Crystal, Space group, System, Functional, Remark, Result, experiment
tetragonal V5Mo3, P4/mmm, -1.2% uniaxial strain along [001], CHGNet 0.3.0 (machine-learned potential), -, average volume per atom 14.1 Å^3/atom, -
tetragonal MgPb4SSe4, I4/m, at 6 GPa, r²SCAN, -, average electron effective mass 0.21 m_0, -
hcp yttrium, -, -, GGA-PBEsol, -, aggregate shear-wave velocity VS 2.399 km/s; Debye temperature from elastic constants 251.2 K, "transverse speed of sound = 2.52 km/s, Debye temperature = 268 K (0 K, calorimetric)"
tetragonal HfWN, P4/nmm, -, PET-OMat-S (machine-learned potential), without LO-TO splitting, highest optical phonon frequency at Γ 550 1/cm, -